CoPtTiZn in F-43m / HSEsol (remark: not the ground state) / D(E) averaged from about 0.2 eV below to about 0.2 eV above E_F: 0.241 states/eV per atom / spin polarisation near the Fermi level: 95.78 % / maximum spin magnetic moment on a single atom: 1.705 Bohr magnetons
HfZrTi2Ni2Ru2 in P-4m2 / PBEsol / K_0: 187 GPa
Al5Co2Ni2Rh in P4mm / SevenNet-l3i5 (machine-learned potential) / heat of formation: -0.74 eV/atom
α-H2O4U, ε_biax = +2% in the (100) plane / PBEsol / volume: 10.7 A^3/atom [measured: unstrained H2O4U (Pbca): volume = 12.59 Å³/atom (diffraction)]
Cr3Ge in Pm-3n / LDA / heat of formation: -0.13 eV/atom
Cu3In4Ni5 in P3m1, at 12 GPa / LDA / D(E) averaged from about 0.4 eV below to about 0.4 eV above E_F: 0.514 states/eV per atom
S3Se5Ti3Zr in Cm / r2SCAN+D3(BJ) / length of lattice vector a: 24.55 Å / b-axis length: 3.560 Å / c-axis length: 6.160 Å / ρ_calc: 4.624 g/cm3 / ⟨d_NN⟩: 2.491 Å / cell angle beta (conventional cell): 104.4 deg
CaPdGaGe in R3m / PET-MAD-S 1.6 (machine-learned potential) / heat of formation: -0.63 eV/atom
AlCr2O6Sc in R3, -0.8% uniaxial deformation along [0001] / r2SCAN / net magnetic moment μ: 0.60 μB/atom
BrCsF6 in R-3m / PBEsol / energy at which optical absorption first reaches 10 per micrometre: 3.865 eV / spectral reflectance at 589 nm: 9.043 % / real part of the complex refractive index at 589 nm: 1.860 / imaginary refractive index (589 nm): 0.000 / real part of the complex refractive index at 193 nm: 2.071 / imaginary refractive index (193 nm): 0.010
ordered Si0.25Ge0.75 in P3m1 / LDA / volume: 21.2 A^3/atom
SbTi5 in Cmmm / r2SCAN / volume: 17.7 A^3/atom
In3Rh4Sc in Pmmm / LDA (VWN) / theoretical bandgap energy: 0.00 eV
Fe5NiPt4 in Pmmm / LDA / Poisson's ratio (Hill): 0.302 / longitudinal wave velocity of the polycrystalline aggregate: 5.221 km/s / aggregate shear-wave velocity V_S: 2.780 km/s / elastic-constant Debye temperature T_D: 397.9 K
GeSeSnTe in R3m, ε_biax = +1% in the (10-10) plane / MACE-MPA-0 (machine-learned potential) / E_strain: 0.737 meV per atom / average in-plane normal stress (+ tensile, − compressive): 0.412 GPa
CdCu2I4 in I-42m / PBEsol / directional harmonic mean hole mass ⟨1/m_h*⟩⁻¹: 0.540 m0 / Hill shear modulus: 9.92 GPa / polycrystalline Young's modulus (Hill): 25.74 GPa / c11: 31.26 GPa / c12: 20.24 GPa